Within r²SCAN, NaCa2ScO4 in #139 is found to have a calculated bandgap energy of 3.99 eV.
BaMg2Si2O7 in #15 was studied in HSE, where its calculated bandgap energy equals 6.47 eV.
Within r²SCAN, HoRuGe in #62 (remark: 4f levels left out) is found to have a calculated bandgap energy of 0.00 eV.
RbSbF4 in #40 was studied in DD-r2SCANH with spin-orbit coupling, where its calculated bandgap energy equals 8.18 eV.
MgPa2O6 in #15 was studied in HSE, where its calculated bandgap energy equals 4.68 eV.
Within r2SCANh, Ba2HfTa2O6(BO3)2 in #148 is found to have a calculated bandgap energy of 5.50 eV.
WMoSe4 in #51 was studied in DD-RSH-CAM with spin-orbit coupling, where its calculated bandgap energy equals 1.31 eV. When Mo0.5W0.5Se2 (monolayer, P63/mmc) is measured, the optical gap is 1.65 eV (monolayer, 12 K, photoluminescence).
LuZnF5 in #15 was studied in PBE0, where its calculated bandgap energy equals 8.23 eV.